compound & space group & expt. & functional & shear modulus [GPa] & Young's modulus [GPa] \\
\hline
alpha-B6O & - & shear modulus = 204 GPa (isotropic average), Young's modulus = 459 GPa (ceramic, 298 K, with <1% B2O3, extrapolated to zero porosity) & DFT (PBEsol) & 207 & 479 \\
NaSiB3 & #166 & - & DFT (r2SCAN) & 74.2 & 182 \\
lanthanum tantalum oxide LaTa7O19 & #188 & - & DFT (r2SCAN) & 36 & 103 \\
FeAlB & Cmcm & - & DFT (r2SCAN) & 108 & 270 \\
layered perovskite Sr2RuO4 & I4/mmm & shear modulus = 66.79 GPa (single crystal, 295 K) & DFT (r2SCAN) & 78.1 & 199 \\
tantalum vanadium oxide TaVO4 & #109 & - & r2SCAN+U & 105.1 & 274 \\
nickel beryllium boride NiBeB & #62 & - & DFT (r2SCAN) & 98 & 256 \\
FeB2 & R-3m & - & DFT (r2SCAN) & 188 & 442 \\
lithium iridium oxide Li4IrO4 & #13 & - & DFT (r2SCAN) & 35 & 93 \\
CuGeP & Cc & - & r2SCAN+rVV10 & 45 & 113 \\
Pt2TeO6 & #157 & - & DFT (r2SCAN) & 45 & 111 \\
zirconium silver boride Zr2AgB3 & #164 & - & DFT (r2SCAN) & 111.6 & 273 \\
intermetallic ScZrMn3Co & #36 & - & DFT (r2SCAN) & 62 & 151 \\
Hf2Si & Pnma & - & DFT (r2SCAN) & 62 & 161 \\
intermetallic Sc3Ga2 & #71 & - & DFT (r2SCAN) & 42 & 106 \\
aluminum ruthenium oxide AlRuO4 & #113 & - & DFT (r2SCAN) & 115 & 297 \\